First-principles data

Ni2Pd(101) slab [No. 139], 10.3-Å-thick slab
functional: DFT (PBE)
magnetic moment: 0.6 μB per atom

α-NiS(10-10) slab [No. 194], 11.8-Å-thick slab
functional: DFT (PBE)
work function: 5.2 eV

NiBr2 [No. 166], In_Ni defect, 25% In doping
functional: vdW-DF
computed widest gap near the Fermi level: 0.835 eV
computed gap between filled and empty levels: 0.000 eV
measured: undoped NiBr2 (R-3m): band gap = 3.5 eV (single crystal, 100 K, photoconductivity)

NbTaC [No. 8], P_C defect (site 2 of 2), 16.7% P doping
functional: r2SCAN meta-GGA
lattice constant a: 5.497 Å
lattice constant b: 9.523 Å
lattice constant c: 5.015 Å
mean distance from the doped site to its 6 nearest neighbours: 2.374 Å
change in volume per atom: 4.680 %

GaInAsBi [P3m1]
functional: DFT-LDA
volume: 29 Å³ per atom

HfSrC3N6 [No. 146], Sc_Sr defect, 1 out of 4
functional: DFT (PBE)
computed widest gap near the Fermi level: 3.134 eV
computed gap between filled and empty levels: 0.000 eV

delta-MoN [No. 186], neutral V_N defect (site 2 of 2), 32-atom simulation cell, Mo-rich chemical potentials
functional: MACE-MPA-0 (machine-learned potential)
formation energy: 0.5 eV

CaCu5-type Pt5Sr
functional: DFT (PBEsol)
formation energy: -0.5 eV per atom

ordered CdI1.5Cl0.5 [No. 166], neutral Cd_i defect, pure-element reservoirs, 24-atom supercell
functional: r2SCAN+D3(BJ)
formation energy: 1.6 eV

Si7C [No. 8]
functional: DFT-LDA
density of states within about 0.4 eV of the Fermi level: 0.095 states/eV per atom

TaScC2(11-20) slab [No. 166], 6.4-Å-thick slab
functional: DFT (PBEsol)
work function: 3.2 eV

α-NaH2N, neutral N_i defect, pure-element reservoirs, 32-atom supercell
functional: MACE-MPA-0 (machine-learned potential)
remark: doubtful: it relaxed to a cell whose proportions differ from the given one's by over 8%
formation energy: 1.4 eV

ZrN [No. 194]
functional: r2SCAN meta-GGA
density of states within about 0.4 eV of the Fermi level: 0.259 states/eV per atom

HfSiC2 [No. 156], N_C defect (next to 4 Si), 6.25% N doping
functional: DFT (PBEsol)
remark: doubtful
net spin moment of the cell: 0.000 μB
largest spin moment on one atom: 0.000 μB

Sc2AgNaTe3Se [No. 123]
functional: r2SCAN meta-GGA
density: 5.580 g/cm³
mean distance to the nearest neighbour: 2.931 Å
lattice constant a: 5.886 Å
lattice constant c: 5.862 Å
mean distance from Te to its 6 nearest neighbours: 2.939 Å
mean distance from Se to its 6 nearest neighbours: 2.939 Å

Co2RhRu2(11-20) slab [No. 160], 7.8-Å-thick slab
functional: r2SCAN meta-GGA
remark: doubtful
work function: 4.4 eV